| compound | symmetry | system | theory | remark | result | measured |
|---|---|---|---|---|---|---|
| Ta2O5 | Cmmm | - | LDA | - | ΔE (vs. I4/mmm phase) -232.0 meV/atom | - |
| SrAgSeBr | #129 | - | PBEsol | - | calculated energy gap 0.72 eV | - |
| Ni4AgCuSn2 | #166 | - | PET-OMat-S (machine-learned potential) | - | B0 140 GPa | - |
| HfW | #65 | - | PBE | - | volumetric mass density 16.28 g/cm3; mean NN distance 2.870 Å; a-axis length 3.330 Å; unit cell dimension b 4.746 Å; c-axis length 4.675 Å; average distance from the Hf site to its 8 nearest neighbors 2.885 Å | - |
| cubic perovskite lanthanum aluminum oxide | - | -2% uniaxial strain along [110] | PET-OMAD-S (machine-learned potential) | - | mean atomic volume 10.8 Å^3/atom | unstrained LaAlO3 (Pm-3m): volume = 11.08 Å³/atom (diffraction) |
| InGaPAs | P3m1 | -2.4% biaxial strain in the (0001) plane | PBEsol | without LO-TO splitting | ω_max(Γ) 325 cm^-1 | - |
| Ba2SrTi3O9 | #25 | +1% uniaxial strain along [010] | r2SCAN | - | E_strain 0.911 meV/atom; uniaxial tensile stress (negative in compression) 2.299 GPa | - |
| Ge2Sc2S5 | - | sheet | WC | - | EA 5.13 eV | - |
| AgTa2Sb3 | #115 | - | PET-OMat-S (machine-learned potential) | - | ΔEf 0.07 eV per atom | - |
| InGa3PAs3 | #6 | - | PBE+SOC | doubtful: it includes the strain energy of another functional's geometry | ΔEf -0.30 eV per atom | - |
| C54 titanium disilicide | - | +1% biaxial strain in the (001) plane | PBEsol | - | largest Ti–ligand distance in the first coordination shell 2.775 Å; perpendicular strain ε⊥ along the (001) normal -0.302 % | - |
| monoclinic indium(II) selenide | - | - | GW (G₀W₀@PBE) | - | calculated energy gap 1.03 eV | InSe (R3m): band gap = 1.35 eV (at an unstated temperature, from exciton peaks in transmission) |
| MnCoSb4 | #10 | - | PBEsol | - | N(E) within ~0.2 eV of EF 0.488 states/eV per atom; spin polarisation of the electronic states near the Fermi level -36.15 %; highest spin moment of any atom 2.079 μ_B | - |
| NiPtAgAl | #99 | - | PBE | - | volumetric mass density 11.16 g/cm3; a-axis length 2.971 Å; average distance from the Ni site to its 12 nearest neighbors 2.674 Å | - |
| MnFeNi6 | Fm-3m | - | PBE | - | mean atomic volume 11.3 Å^3/atom | - |
| DyNi9Au2 | #194 | - | PBE | - | a-axis length 4.851 Å; c-axis length 15.56 Å | - |